First-principles data

Within r²SCAN, HfTaIr6 [#225] is found to have a volume per atom of 15.1 Å³/atom.

CrIr2Ag [#123] was studied in r²SCAN, where its volume per atom equals 14.6 Å³/atom.

Within r²SCAN, CrNiSi2 [P-3m1] is found to have a volume per atom of 11.8 Å³/atom.

Sr3Y2P4 [#58] was studied in r²SCAN, where its volume per atom equals 28.8 Å³/atom.

Within r²SCAN+rVV10, Ta3Te5 [P21/m] is found to have a volume per atom of 26.2 Å³/atom.

ScTeI7 [#12] was studied in r²SCAN+rVV10, where its volume per atom equals 40.3 Å³/atom.

NbCo [#221] was studied in r²SCAN, where its volume per atom equals 14.6 Å³/atom.

Ca2ZrO4 [#55] was studied in r²SCAN, where its volume per atom equals 13.2 Å³/atom.

In2GeTe [I-42d] was studied in r²SCAN+rVV10, where its volume per atom equals 32.2 Å³/atom.

Ir2O3 [#224] was studied in r²SCAN, where its volume per atom equals 10.9 Å³/atom.

Sn2RuSe6 [#156] was studied in r²SCAN+rVV10, where its volume per atom equals 24.1 Å³/atom.

Sr2In3N2 [Pmmn] was studied in r²SCAN, where its volume per atom equals 23.8 Å³/atom.

Within r²SCAN+rVV10, BaYAuSe3 [#12] is found to have a volume per atom of 29.7 Å³/atom.

Within r²SCAN, Ba2PdO3 [#71] is found to have a volume per atom of 17.5 Å³/atom. In the lab, it shows a volume of 17.39 Å³/atom (diffraction).

LuFe4P2 [#136] was studied in r²SCAN, where its volume per atom equals 13.5 Å³/atom.

Cu2AgP2 [#63] was studied in r²SCAN+rVV10, where its volume per atom equals 16.7 Å³/atom.